Task: estimate the DFT-r2SCAN result for La6Ni2Al (#71).
Answer: volume 29.0 Å³/atom

Task: estimate the r2SCAN+U result for EuCuW2O8 (#2).
Answer: volume 13.2 Å³/atom

Task: estimate the DFT-r2SCAN result for Hf6IrSb2 (#189).
Answer: volume 21.1 Å³/atom

Task: estimate the DFT-r2SCAN result for Ni9GaAs2 (P4/mmm).
Answer: volume 11.1 Å³/atom

Task: estimate the DFT-r2SCAN result for LiTlPdO4 (#74).
Answer: volume 13.1 Å³/atom

Q: What does r2SCAN+U+rVV10 give for TaVBr6 (P-31m)?
A: The volume is 28.7 Å³/atom.

Q: What does DFT-r2SCAN give for NiPd4Cu3 (#123)?
A: The volume is 13.2 Å³/atom.

Task: estimate the DFT-r2SCAN result for Ca4Cu5Si3 (Cm).
Answer: volume 18.3 Å³/atom

Q: What does DFT-r2SCAN give for CuAu4Zn5 (P4/mmm)?
A: The volume is 15.0 Å³/atom.

Q: What does r2SCAN+rVV10 give for Cs2CePd3S6 (#69)?
A: The volume is 26.2 Å³/atom.

Task: estimate the DFT-r2SCAN result for Zr2GaN (#160).
Answer: volume 16.1 Å³/atom

Task: estimate the r2SCAN+rVV10 result for orthorhombic NH4H2PO4.
Answer: volume 9.6 Å³/atom
Measurements on NH4H2PO4 (P212121) find a volume of 8.85 Å³/atom (diffraction).